Computed values

Within hybrid DFT (HSE06), monoclinic MnCd₂Bi₃S₆ (C2/m) (in the MnCo₂Bi₃S₆ lattice) is found to have a DOS within ~0.4 eV of EF of 0.207 states/eV per atom, a spin polarization ratio near the Fermi energy of 10.11 % and a largest atomic spin magnetic moment of 3.242 Bohr magnetons. Within r2SCAN+D3(BJ), thiourea (CH₄N₂S) phase VI is found to have a hole conductivity effective mass (directional harmonic mean) of 2.150 m0. Within DFT (r2SCAN), MnFe3Pd3Ni (Pmm2) is found to have a longest Fe–X distance (X = first-shell neighbor) of 2.870 Å. Within DFT (LDA), trigonal TiTaS₂Te₂ (P3m1) (remark: doubtful: it includes the strain energy of another functional's geometry) is found to have a ΔEf of -0.94 eV per atom. Within B3LYP, monoclinic H₄FeO₂Cl₂ (C2/m) (under uniaxial strain of +3% in the [001] direction, other dimensions fixed) is found to have a magnetic moment of 0.44 μB/atom. When unstrained H4FeO2Cl2 (C2/m) is measured, the saturation moment per atom is 0.4722 μB (in a saturating field, 4 K, static-field magnetization). tetragonal Cu₂CrGeSe₄ (I4̄2m) (biaxially strained by +3% in the (001) plane) was studied in DFT (r2SCAN), where its computed band gap Eg equals 0.00 eV. Within PET-OMat-S (machine-learned potential), tetragonal LuPt₅As (P4/mmm) is found to have a ΔEf of -0.77 eV per atom. Within DFT (PBEsol), LiGaC (P63/mmc) is found to have a calculated density of 4.059 g/cm³, an average nearest-neighbor distance of 2.193 Å, a cell length a of 3.378 Å, a c of 7.341 Å and an average Ga-site bond length (3 nearest neighbors) of 1.950 Å. CoCu (R-3m) was studied in PET-OMat-S (machine-learned potential), where its Hill shear modulus equals 70.31 GPa, its Young's modulus (Voigt–Reuss–Hill average) equals 185.2 GPa, its E − E(Amm2) equals 30.18 meV atom⁻¹, its ν_VRH equals 0.317, its polycrystalline longitudinal elastic wave velocity vl equals 5.405 km/s and its transverse sound velocity vt of the polycrystalline aggregate equals 2.796 km/s. Sc7Pd2Te2 (Imm2) was studied in hybrid DFT (HSE06), where its DOS within ~0.4 eV of EF equals 0.627 states/eV per atom. Within MS1, orthorhombic Cu₄Cd₂SiGeS₈ (Amm2) (remark: doubtful: it includes the strain energy of another functional's geometry) is found to have a ΔEf of -0.44 eV per atom. hexagonal Zn₄ScGaO₇ (P6₃/mmc) was studied in MACE-MPA-0+D3(BJ) (machine-learned potential), where its Hill shear modulus equals 52.08 GPa, its Young's modulus (Voigt–Reuss–Hill average) equals 140.6 GPa, its second-order elastic constant C11 equals 236.3 GPa, its second-order elastic constant C12 equals 131.3 GPa, its second-order elastic constant C13 equals 102.7 GPa and its second-order elastic constant C33 equals 253.5 GPa. Within DFT (PBEsol), HAlSeO5 (C2/c) (remark: doubtful) is found to have a hole conductivity effective mass (directional harmonic mean) of 2.814 m0. Within DFT (r2SCAN), orthorhombic CrBrI₂ (Cmcm) (remark: not the ground state; doubtful: it includes the strain energy of another functional's geometry) is found to have an E − E(Ama2) of -4.15 meV atom⁻¹. Within PET-OMat-S (machine-learned potential), cubic AuSnBi (F4̄3m) (remark: doubtful: it includes the strain energy of another functional's geometry) is found to have an E − E(I4mm) of -80.74 meV atom⁻¹. Within DFT (PBEsol), cubic ZrRhCuIn (F4̄3m) is found to have an average volume per atom of 16.5 Å3/atom.